DFT results

compound & symmetry & case & theory & remark & result & measured \\
\hline
InAlAsSb & R3m & - & PBE+SOC & - & Fermi-level density of states 0.014 states/eV per atom & - \\
trigonal Ag$_{7}$In$_{3}$ & P3m1, trigonal & -1.6% uniaxial strain along [0001] & DFT-PBE & - & mean density of states in a window of roughly ±0.2 eV centred on E$_{F}$ 0.354 states/eV per atom & - \\
hexagonal Pr$_{2}$O$_{3}$ & - & -4.5% uniaxial strain along [1-100] & SevenNet-l3i5 (machine-learned potential) & - & V/N 16.1 A^3/atom & unstrained Pr2O3 (P321): volume = 15.40 Å³/atom (diffraction) \\
GaBN2 & P3m1 & - & DFT-r2SCAN & without LO-TO splitting & highest phonon wavenumber at q = 0 (without LO–TO splitting) 1056 cm-1 & - \\
monoclinic CoCuTe$_{3}$ & C2/m, monoclinic & +1% biaxial strain in the (001) plane & rev-vdW-DF2 & - & mean density of states in a window of roughly ±0.2 eV centred on E$_{F}$ 0.820 states/eV per atom; electron spin polarization in an energy window around E$_{F}$ -23.09 %; highest spin moment of any atom 0.659 μB; strain energy per atom 1.583 meV per atom; average in-plane stress (tensile positive) 1.093 GPa & - \\
cubic ScPt & Pm$\bar{3}$m, cubic & on the lattice of ScRu & DFT-PBEsol & - & ⟨d$_{NN}$⟩ 2.745 Å; mean bond length between the Pt site and its 8 nearest neighbours 2.745 Å & - \\
tetragonal YPb$_{2}$NbO$_{6}$ & P4/mmm, tetragonal & - & DFT-PBEsol & doubtful & electron effective mass 0.47 m_0 & - \\
tetragonal Ca$_{2}$NiO$_{3}$F & P4/nmm, tetragonal & - & PBE+U & - & V/N 12.4 A^3/atom & - \\
tetragonal PtCdSeTe & P4/mmm, tetragonal & - & DFT-PBEsol & - & mean density of states in a window of roughly ±0.2 eV centred on E$_{F}$ 0.385 states/eV per atom; isotropic shear modulus μ (Hill approximation) 33.04 GPa; Hill Young's modulus E$_{H}$ 89.14 GPa; c$_{11}$ 155.1 GPa; c$_{12}$ 115.2 GPa; c$_{13}$ 40.48 GPa & - \\
Mn4AuNi3O12 & Im-3 & - & DFT-r2SCAN & - & highest spin moment of any atom 3.120 μB & - \\
rhombohedral SnZnO$_{2}$ & R3m, rhombohedral & - & DFT (LDA) & doubtful: the gap is so narrow that the bands may be inverted & directionally averaged hole effective mass (harmonic mean) 0.682 m_0 & - \\
gamma-CuI & - & - & revTPSS & - & V/N 27.1 A^3/atom & volume = 27.74 Å³/atom (diffraction) \\